DFT results

## Ga5Al2P5As2 in Cm, no. 8, neutral gallium vacancy (site 5 of 5), 28-atom cell, from the pure elements
PBEsol results
E_f: 4.3 eV

## ordered Sn0.5Ge0.25Si0.25 in I212121, no. 24, phosphorus replacing tin (next to 2 Ge and 2 Sn), 1 in 16
HSE06 results
calculated energy gap between occupied and unoccupied states: 0.000 eV

## PdAg4Sn in C2/m, no. 12
MACE-MPA-0 (machine-learned potential) results
volume per atom: 18 Å3/atom

## YSc4AlN6 in P2/m, no. 10, neutral aluminum-on-scandium antisite defect (site 2 of 2), 24-atom cell, from the pure elements
SG4 results
E_f: 2.3 eV

## PdSnTe4 in P2/m, no. 10, neutral tellurium vacancy (6-fold site), 24-atom cell
PBEsol results
electronic DOS in a window of about ±0.4 eV centered on the Fermi energy: 0.507 states/eV per atom

## Ba2CoN2 (010) surface in C2/m, no. 12, 11.2 Å film
MACE-MPA-0 (machine-learned potential) results
surface energy γ: 0.3 J/m2

## RbBe4As2P in C2/m, no. 12
HSE06 results
remark: doubtful: it includes the strain energy of another functional's geometry
mixing enthalpy with respect to R-3m RbBe4P3 and R-3m RbBe4As3: 9.686 meV per atom

## HRhS2, arsenic replacing sulfur (4-fold site) in a sheet, 1 in 16
LAK results
remark: doubtful
work function Φ: 5.7 eV

## ZrTiSi2Se2 in P4mm, neutral Si-on-Se antisite (4-fold site), 24-atom cell
r2SCAN results
mean outward displacement of first-shell atoms from the defect site: 0.022 Å
displacement d_max of the most displaced host atom: 0.051 Å

## La2Rh3Ni in R-3m, no. 166, cobalt replacing rhodium, 1 in 12
PBEsol results
electronic DOS in a window of about ±0.4 eV centered on the Fermi energy: 0.698 states/eV per atom

## TiW2NbO8 (010) surface in Imm2, no. 44, 6.9 Å film
PBEsol results
electronic DOS in a window of about ±0.2 eV centered on the Fermi energy: 0.542 states/eV per atom

## Sr4Fe3IrSi4 in P-4m2, no. 115, neutral iron vacancy (site 1 of 3), 24-atom cell
HSE03 results
electronic DOS in a window of about ±0.4 eV centered on the Fermi energy: 0.571 states/eV per atom

## Ge3Si13 in C2, neutral Si vacancy (site 4 of 7), 48-atom cell, Ge-rich
SevenNet-0 (machine-learned potential) results
E_f: 2.2 eV

## mercury(II) cyanamide in P21/c, no. 14, zinc replacing mercury, 25% Zn
HSE06 results
calculated largest eigenvalue gap in the neighborhood of the Fermi level: 2.974 eV
calculated energy gap between occupied and unoccupied states: 2.974 eV

## MnFe2Si in Fm-3m, In substituting for Fe, 25% In
PBEsol results
⟨dNN⟩ (dopant site, 8-fold coordination): 2.763 Å
relative change in mean atomic volume: 20.54 %

## Cu3Au-type NbIr3
r2SCAN results
lattice parameter a: 3.899 Å
volumetric mass density: 18.75 g cm⁻³
average distance from each atom to its closest neighbor: 2.757 Å
smallest interatomic separation: 2.757 Å
experiment: a = 3.893 Å (diffraction), density = 18.8 g/cm³ (L12)

## CaAs2 (010) surface in Pnma, no. 62, 5.7 Å film
LDA results
remark: doubtful
work function Φ: 4.2 eV

## Sb4O5Br2 in P21/c, neutral Sb vacancy (3-fold site), 44-atom cell
LDA results
net spin magnetic moment per cell: 0.970 μ_B
maximum atom-resolved spin moment: 0.210 μ_B

## rutile magnesium fluoride, oxygen replacing fluorine, 6.25% O
HSE06 results
lattice parameter a: 4.659 Å
c: 3.058 Å
⟨dNN⟩ (dopant site, 3-fold coordination): 2.044 Å
relative change in mean atomic volume: 0.918 %

## ordered Hf0.8Ti0.2S2 in P-3m1, no. 164, neutral sulfur vacancy (site 2 of 5), 45-atom cell
r2SCAN+D3(BJ)-ATM results
remark: doubtful
calculated largest eigenvalue gap in the neighborhood of the Fermi level: 0.956 eV

## Ge6SSe4Te in P3m1, no. 156, neutral sulfur-on-selenium antisite defect (site 4 of 4), 36-atom cell, from the pure elements
optB86b-vdW results
remark: doubtful: it includes the strain energy of another functional's geometry
E_f: -0.2 eV

## Zn4S3Se in R3m, Hg substituting for Zn (site 3 of 4), 1 in 16
MACE-MPA-0 (machine-learned potential) results
ΔE_sub: 1.5 eV

## Fe5Pt4Pd in P2/m, no. 10
PET-OMat-S (machine-learned potential) results
remark: without LO-TO splitting
highest-frequency Γ mode without LO–TO splitting: 278 cm^-1

## Y2ZnAl (110) surface in Fm-3m, no. 225, 12.6 Å film
PBEsol results
surface energy γ: 1.3 J/m2

## YBiSe (100) surface in P4/nmm, no. 129, 6.3 Å film
HSE06 results
work function Φ: 4.6 eV

## Nb15Ru in Pm-3m, no. 221
r2SCAN results
electronic DOS in a window of about ±0.4 eV centered on the Fermi energy: 1.194 states/eV per atom

## arsenic trioxide in C2, no. 5, freestanding sheet, 2 layers
LDA results
electron affinity χ: 2.5 eV

## Mn4Co3Ni (110) surface in P4/mmm, no. 123, 6.0 Å film
MEAM (force field) results
surface energy γ: 1.7 J/m2

## HgC4N2H4Br2 (100) surface in C2/m, no. 12, 17.9 Å film
HSE12s results
calculated E_gap: 3.2 eV

## rubidium triiodide in Pnma, no. 62, calcium replacing rubidium, 1 in 8
HSE06 results
remark: doubtful: it includes the strain energy of another functional's geometry
ΔE_sub: -0.4 eV

## RhPt3 in P4/mmm, (110) surface, 3.9 Å film
TASK results
electronic DOS in a window of about ±0.2 eV centered on the Fermi energy: 1.398 states/eV per atom

## ordered BaMnAl2.5In0.5 in I4/mmm, no. 139
r2SCAN results
volume per atom: 22 Å3/atom